Calculated properties

## ordered Cs₀.₅Rb₀.₅InI₃ (Cm, monoclinic), on the lattice of CsRbIn2Br6
r²SCAN results
remark: without LO-TO splitting
highest optical phonon frequency at Γ: 213 cm⁻¹

## tin disulfide (SnS₂) (R3̄m, rhombohedral), +1.6% biaxial strain in the (0001) plane, other dimensions held
r2SCAN+D3(BJ) results
remark: without LO-TO splitting
highest optical phonon frequency at Γ: 350 cm⁻¹
expt.: unstrained SnS2 (P-3m1): highest zone-centre phonon 339 cm⁻¹ (single crystal, room-temperature far-infrared reflectivity)